First-principles data

Al2Ga2NP3 in No. 156, ε = +3% along [0001], all other strain components zero / TASK / computed bandgap energy: 1.16 eV
AlGaInSb3 in No. 8, -3% [001] uniaxial strain / HSE (remark: doubtful: the k-mesh, or the interpolation on it, may be too coarse) / computed bandgap energy: 0.98 eV
Pb3Te2Br2 in C2/m, -1.5% biaxial strain in the (001) plane / TASK / computed bandgap energy: 2.18 eV
Zn2Si2PSb2As in P1, P1 order with 50% unlike pairs / HSE / computed bandgap energy: 0.95 eV
stannite-type SnCdCu2Te4 / Hartree-Fock (remark: doubtful) / computed bandgap energy: 6.18 eV
galena (lead sulphide), (110) biaxial strain, ε∥ = +1%, ε⊥ = 0 / GW (G0W0@PBE) / computed bandgap energy: 0.78 eV; vs experiment: unstrained PbS (cubic, Fm-3m): band gap = 0.41 eV (298 K)
InCd2AgSe4 in No. 8 / HSE / computed bandgap energy: 0.74 eV
indium(III) phosphide, under +2.25% shear between [001] and [110] / PBEsol+D3 / computed bandgap energy: 0.63 eV; vs experiment: unstrained InP (F-43m): band gap = 1.42 eV (Varshni fit to 0 K)
CuSrSb in No. 194 / HSE / computed bandgap energy: 0.49 eV
PbSr5Se6 in No. 162, using the Sr5PbTe6 cell parameters / HSE / computed bandgap energy: 3.02 eV
Li4Ga4Se7Te in P3m1 / r2SCAN+D3(BJ) / computed bandgap energy: 0.00 eV
GaZnCu2Y4 in No. 166 / GGA-PBEsol / computed bandgap energy: 0.00 eV
VCo2 in Fd-3m / LDA (VWN) / computed bandgap energy: 0.00 eV
Sn3Ge2Si7 in P3m1 / DFT-LDA / computed bandgap energy: 0.00 eV
C12H24N2Te2 in No. 2 / DSH / computed bandgap energy: 3.05 eV
NbCo in No. 221 / HSE / computed bandgap energy: 0.00 eV
PtZnLa2O6 in No. 148 / GW (G0W0@PBE) / computed bandgap energy: 3.18 eV
MgYCu2 in P63/mmc, at 10 GPa / HSE / computed bandgap energy: 0.00 eV
RaBi2O6 in P-31m / HSE / computed bandgap energy: 2.75 eV
HgSb2SeSCl2 in No. 8, (100) biaxial strain, ε∥ = +2%, ε⊥ = 0 / HSE (remark: doubtful: the step to a band edge, which was taken from another method's bands, may not hold here) / computed bandgap energy: 1.82 eV
AuPTe in No. 8, -2.4% [010] uniaxial strain / HSE / computed bandgap energy: 0.00 eV
Si2C3 in No. 160, at a pressure of 2 GPa / GGA-PBEsol / computed bandgap energy: 0.00 eV
TaTiVGe3 in No. 44, at a pressure of 10 GPa / LAK / computed bandgap energy: 0.00 eV
NiPd2CoSi4 in No. 6 / HSE / computed bandgap energy: 0.00 eV